Li2O [R-3m], neutral missing Li atom, 24-atom supercell at +1.6% (111) epitaxial strain
functional: DFT-r2SCAN
net spin moment of the cell: 1 μB
largest spin moment on one atom: 0.186 μB

ilmenite CdTiO3 [R-3]
functional: DFT-PBEsol
highest zone-centre vibration of the computed cell: 675.9 cm⁻¹

Al3As2P [Imm2], neutral missing Al atom (next to 2 As and 2 P), 30 atoms per supercell, pure elements as reference
functional: vdW-DF2
remark: doubtful: it includes the strain energy of another functional's geometry
formation energy: 4.44 eV

Bi2Te3 [R-3m], free-standing 2D crystal, 1 monolayer
functional: DFT (LDA)
cleavage energy: 0.39 J/m2

Al2MnNi (110) surface [P4/mmm], 5.9 Å thick layer
functional: DFT (LDA)
work function: 4.92 eV

ordered InTe0.5Se0.5 [P4/mmm]
functional: PET-MAD-S 1.6 (machine-learned potential)
elastic Debye temperature: 190.2 K

Ir7Pt [Cmmm], substitutional Pd on the Pt site, on 1 of 4 sublattice sites
functional: DFT-r2SCAN
density of states within about 0.4 eV of the Fermi level: 0.993 states/eV per atom

orthorhombic BCr, neutral H interstitial defect, cell size N_atoms = 24
functional: DFT-r2SCAN
largest shift of a host atom: 0.079 Å

AlGaN2 [P4/mmm]
functional: MS2
energy of mixing from AlN and GaN in the Fm-3m structure: 41.99 meV/atom

Al3InN6Sc2 [P3m1]
functional: MACE-MPA-0 (machine-learned potential)
elastic constant C44: 4.71 GPa
highest zone-centre vibration of the computed cell: 749.3 cm⁻¹
energy of mixing from InAlN2 and ScAlN2 in the P3m1 structure: 5.489 meV/atom

ordered Ge0.375Si0.625 [P3m1], neutral missing Ge atom (site 2 of 3), 32-atom simulation cell, Si-rich chemical potentials
functional: revPBE
remark: doubtful: it includes the strain energy of another functional's geometry
formation energy: 3.02 eV

ordered Rb0.5K0.5Ba3 [P-6m2], neutral Rb antisite on the Ba site (site 1 of 2), 24 atoms per supercell, pure elements as reference
functional: DFT-r2SCAN
formation energy: 0.19 eV

Ge2Pt (010) surface [Pnnm], 6.2 Å thick layer
functional: DFT (LDA)
work function: 4.84 eV

ordered Ge0.5Si2.5C [Amm2]
functional: optB86b-vdW
density of states within about 0.4 eV of the Fermi level: 0.162 states/eV per atom

ordered Ga0.6Al0.4Sb [I-4m2], substitutional Bi on the Sb site (next to 4 Al), dopant: Bi, 20%
functional: DFT-PBE
lattice constant a: 4.446 Å
lattice constant c: 31.08 Å
mean distance from the doped site to its 4 nearest neighbours: 2.756 Å
change in volume per atom: 2.032 %

pyrite-type SiP2 [Pa-3], neutral Si vacancy, 24-atom cell, P-rich
functional: DFT-PBE
remark: doubtful: it includes the strain energy of another functional's geometry
formation energy: 2.54 eV

ordered Sn0.4Ge0.6Se0.4Te0.4S0.2 [Cm]
functional: SevenNet-l3i5 (machine-learned potential)
highest zone-centre vibration of the computed cell: 236.1 cm⁻¹

C5Ta2Zr3 [R-3m]
functional: DFT-r2SCAN
density of states within about 0.4 eV of the Fermi level: 0.247 states/eV per atom

O4PSb [P21/m], substitutional Ge on the P site, on 1 of 4 sublattice sites
functional: vdW-DF2
remark: doubtful: it includes the strain energy of another functional's geometry
substitution energy: 3.93 eV

I2Mg, free-standing 2D crystal
functional: DFT (LDA)
lattice constant a: 4.074 Å
mean distance to the nearest neighbour: 2.879 Å
height between the outermost atoms: 3.319 Å
mean distance from I to its 3 nearest neighbours: 2.879 Å

hcp Pd (10-10) surface, 7.1 Å thick layer
functional: DFT-PBE
remark: doubtful: the cells may differ in a second way, such as a distortion that only some of them made, so their differences needn't come from the stated change
work function: 5.27 eV
measured: Pd (fcc, Fm-3m): work function = 5.12 eV

C5HfTa4 (100) surface [C2/m], 9.1 Å thick layer
functional: DFT-r2SCAN
remark: doubtful: it includes the strain energy of another functional's geometry
surface energy: 3.76 J/m2

MgO3Zn2 (11-20) surface [P3m1], 9.8 Å thick layer
functional: HSEsol
calculated band gap: 3.12 eV
measured: MgO3Zn2 (alloy, P63mc): band gap = 3.99 eV (film, optical transmission)

S2ScTl (11-20) surface [P63/mmc], 9.5 Å thick layer
functional: DFT-HSE06
electron affinity: 2.38 eV